compound, space group, method, result, measured
geikielite (MgTiO3), R-3, rigid-ion Morse (force field), volume 10.6 A^3/atom, volume 10.26 Å³/atom (diffraction)
GaInSb₂, #156, PET-OMat-S (machine-learned potential), volume 33.4 A^3/atom, -
LiV2O4, P2/m, GGA-PBEsol, largest single-site spin moment (m_max) 1.428 Bohr magnetons, -
Sn₂ZrBa₃O₉, #164, GGA-PBEsol, formation enthalpy -2.68 eV per atom, -